First-principles data

Calculations on Ti<sub>12</sub>Hf<sub>4</sub>CaBa<sub>15</sub>O<sub>48</sub> (space group R3m, no. 160) with HSE06 yield a calculated VBM–CBM gap of 4.3 eV.

With HSE06, we obtain for SrAlSiH (space group P3m1) a calculated VBM–CBM gap of 1.1 eV. As measured, it has an optical gap of 0.63 eV (at an unstated temperature, by optical absorption).